Simulation summary

Within rSCAN, body-centered cubic Ru is found to have a cell volume per atom of 13.9 Å^3/atom. When Ru (P63/mmc) is measured, the volume is 13.55 Å³/atom (diffraction).

Y2HfTiO7 (Cm) (+1% biaxial strain in the (100) plane) was studied in PET-OMAD-S (machine-learned potential), where its cell volume per atom equals 15.4 Å^3/atom.

ordered In0.8Ga0.2P (Imm2) (+3% uniaxial strain parallel to [001]) was studied in DFT (PBEsol), where its CBM effective mass equals 0.05 m0.

CsReSe4 (I41/amd) was studied in DFT (PBE), where its theoretical VBM–CBM gap equals 0.57 eV.

Within DFT-LDA, ordered Si0.125Ge0.875 (P3m1) (-4.5% uniaxial strain parallel to [0001]) is found to have a uniaxial tensile stress (negative in compression) of -7.282 GPa.

ordered PbZr0.5Hf0.5O3 (R3m) was studied in MACE-MPA-0 (machine-learned potential), where its elastic modulus C44 equals 46.85 GPa, its ν_VRH equals 0.303, its longitudinal wave speed cL in a polycrystal equals 4.841 km/s, its transverse sound velocity vt of the polycrystalline aggregate equals 2.575 km/s and its Debye temperature derived from elastic moduli equals 347.4 K.

Within DFT (PBE), Nb4CN3 (Cmmm) is found to have a near-Fermi-level density of states (DOS, window half-width ≈ 0.2 eV) of 0.410 states/eV per atom.

BaPb2C2O6F2 (R-3m) was studied in HSE06@PBE, where its theoretical VBM–CBM gap equals 5.29 eV.